Calculated properties

tetragonal Ca3Hf3Al2C2 in P-4m2, #115; PET-OMat-S (machine-learned potential) (remark: without LO-TO splitting); ω_max(Γ) 581 cm-1
1T-VTe2 in P-3m1; vdW-DF-C09 (remark: without LO-TO splitting); ω_max(Γ) 263 cm-1
rhombohedral Pb3LaTa3O12 in R3m, #160; SevenNet-0 (machine-learned potential) (remark: without LO-TO splitting); ω_max(Γ) 848 cm-1
Sn2CGe in P63mc; PET-OMat-S (machine-learned potential) (remark: without LO-TO splitting); ω_max(Γ) 483 cm-1
rock-salt LiF; DFT (PBE) (remark: without LO-TO splitting); ω_max(Γ) 270 cm-1 [experimental value: highest zone-centre phonon = 305.2 cm⁻¹]
rhombohedral LaLuAl2O6 in R32, #155; MACE-MPA-0+D3(BJ) (machine-learned potential) (remark: without LO-TO splitting); ω_max(Γ) 765 cm-1
wurtzite GaN in P63mc; RPBE (remark: without LO-TO splitting); ω_max(Γ) 638 cm-1 [experimental value: highest zone-centre phonon = 692 cm⁻¹ (300 K, inelastic x-ray scattering)]
SbBiO4 in Cmcm; PET-MAD-S 1.6 (machine-learned potential) (remark: without LO-TO splitting); ω_max(Γ) 942 cm-1 [experimental value: SbBiO4 (C2/c): highest zone-centre phonon = 783 cm⁻¹ (powder, Raman)]
orthorhombic MgAg2 in Immm, #71, -2.25% axial strain along [001] at fixed cross-section; PET-MAD-S 1.6 (machine-learned potential) (remark: without LO-TO splitting); ω_max(Γ) 229 cm-1
hexagonal ordered GaTe0.5Se0.5 in P-6m2, #187, P = 2 GPa; DFT (LDA) (remark: without LO-TO splitting); ω_max(Γ) 310 cm-1
ZrO2 in Pnma; DFT (PBE) (remark: without LO-TO splitting); ω_max(Γ) 924 cm-1 [experimental value: ZrO2 (monoclinic, P21/c): highest zone-centre phonon = 757 cm⁻¹ (highest Raman-active mode, Raman spectroscopy)]
orthorhombic BiVO4 in Cmmm, #65; PET-OMat-S (machine-learned potential) (remark: without LO-TO splitting); ω_max(Γ) 648 cm-1 [experimental value: BiVO4 (C2/c): highest zone-centre phonon = 831 cm⁻¹ (295 K, Raman scattering)]
monoclinic Pb7SeTe6 in C2/m, #12; GFN1-xTB (tight binding) (remark: without LO-TO splitting); ω_max(Γ) 167 cm-1
rhombohedral ScAl3O6 in R-3, #148; DFT (PBEsol) (remark: without LO-TO splitting); ω_max(Γ) 704 cm-1
wurtzite AlAs, (10-10) biaxial strain, ε = +3.6%; DFT (PBEsol) (remark: without LO-TO splitting); ω_max(Γ) 342 cm-1 [experimental value: unstrained AlAs (zinc blende, F-43m): highest zone-centre phonon = 363 cm⁻¹ (Raman)]
tetragonal ordered Mo0.5W0.5B in I41md, #109; MACE-MPA-0 (machine-learned potential) (remark: without LO-TO splitting); ω_max(Γ) 627 cm-1
trigonal TiS2 in P-3m1, #164; GFN1-xTB (tight binding) (remark: doubtful: it relaxed to a cell whose proportions differ from the given one's by over 8%; without LO-TO splitting); ω_max(Γ) 312 cm-1
NbSe2, sheet, +1% uniaxial strain in its plane, at right angles to a shortest lattice vector; optB88-vdW (remark: without LO-TO splitting); ω_max(Γ) 282 cm-1
cubic Ca3PI3 in Pm-3m, #221; PET-MAD-S 1.6 (machine-learned potential) (remark: without LO-TO splitting); ω_max(Γ) 193 cm-1
monoclinic ordered Al1.5Ga0.5O3 in Cm, #8, +4.5% biaxial strain parallel to (010), zero out-of-plane strain; PET-OMAD-S (machine-learned potential) (remark: without LO-TO splitting); ω_max(Γ) 725 cm-1
orthorhombic K2SbNbO6 in Pmm2, #25; MACE-MPA-0 (machine-learned potential) (remark: without LO-TO splitting); ω_max(Γ) 748 cm-1
cubic Cu4In7Sn in P-43m, #215; MACE-MPA-0 (machine-learned potential) (remark: without LO-TO splitting); ω_max(Γ) 139 cm-1
tetragonal GeSb2Se2Te2 in I-4m2, #119; PET-MAD-S 1.6 (machine-learned potential) (remark: without LO-TO splitting); ω_max(Γ) 135 cm-1
Ti3V3Al2C4 in P3m1; SevenNet-l3i5 (machine-learned potential) (remark: without LO-TO splitting); ω_max(Γ) 655 cm-1
orthorhombic Sr2ZrSnO6 in Pmna, #53; SevenNet-l3i5 (machine-learned potential) (remark: without LO-TO splitting); ω_max(Γ) 790 cm-1
cubic MgAg in Pm-3m, #221, constrained to the MgPd lattice; SevenNet-l3i5 (machine-learned potential) (remark: without LO-TO splitting); ω_max(Γ) 239 cm-1
wurtzite Si0.5Ge0.5, -2.25% [1-100] uniaxial strain; PW91 (remark: without LO-TO splitting); ω_max(Γ) 408 cm-1 [experimental value: Si0.5Ge0.5 (diamond-type random alloy, Fd-3m): highest zone-centre phonon = 490 cm⁻¹ (film, 300 K, Raman scattering)]
w-BN; DFT (r2SCAN) (remark: without LO-TO splitting); ω_max(Γ) 1142 cm-1 [experimental value: BN (hexagonal, AA' stacking, P63/mmc): highest zone-centre phonon = 1366 cm⁻¹ (Raman spectroscopy)]
trigonal In3GaSe3S in P3m1, #156; r2SCAN+D3(BJ) (remark: without LO-TO splitting); ω_max(Γ) 279 cm-1
tetragonal SnSi2Ge3 in I-4m2, #119, (001) biaxial strain, ε = -0.75%; DFT (PBE) (remark: without LO-TO splitting); ω_max(Γ) 381 cm-1
Tl2ClBr in P4/mmm; PET-MAD-S 1.6 (machine-learned potential) (remark: without LO-TO splitting); ω_max(Γ) 126 cm-1
tetragonal ZrNbN2 in P4/mmm, #123, (001) biaxial strain, ε = +2.4%; DFT (PBE) (remark: without LO-TO splitting); ω_max(Γ) 509 cm-1